Calculated properties

formula; space group; case; method; atomic volume [Å³ per atom]; experiment
C₇H₇BrN₂S; P1̄, No. 2; at 2 GPa; PET-OMat-S+D3(BJ) (machine-learned potential); 10.2; C7H7BrN2S (P-1) at ambient pressure: volume 11.90 Å³/atom (100 K, diffraction)
Ta3NbW2C3; P3m1; P3m1 order with 25% unlike pairs; DFT (r2SCAN); 13.4; -
AgCuHgSnSe₄; Aem2, No. 39; -; SevenNet-0 (machine-learned potential); 27.6; -
C₇BrF₄N; Pna2₁, No. 33; at 3 GPa; HSE06+D3; 12.3; C7BrF4N (Pna21) at ambient pressure: volume 14.34 Å³/atom (180 K, diffraction)
In₄Al₃N₂As₅; R3m, No. 160; -; PET-MAD-S 1.6 (machine-learned potential); 22.1; -
intermetallic MoCo₃; P6̄m2, No. 187; -; DFT (PBEsol); 11.7; MoCo3 (P63/mmc): volume 11.69 Å³/atom (diffraction)
zirconium titanium iron arsenide (Zr₂Ti₂Fe₂As₃); Ima2, No. 46; -; DFT (PBEsol); 15.0; -
lithium aluminum hydride (Li₂AlH₅); P4/mmm, No. 123; -; DFT (r2SCAN); 10.1; -
SmSc₂O₄Cl; P4/mmm, No. 123; -; DFT (PBEsol); 15.0; -
magnesium zinc oxide (MgZn₅O₆); C222, No. 21; biaxial ε∥ = +0.8%, (010) plane; rigid-ion Morse (force field); 11.8; -
layered perovskite strontium pyroniobate; Cmc2₁, No. 36; ε_[001] = -2.4%, uniaxial; DFT (PBEsol); 13.6; unstrained Sr2Nb2O7 (Cmc21): volume 13.58 Å³/atom (diffraction)
intermetallic WPdNi₆; P4/mmm, No. 123; -; HSEsol; 11.3; -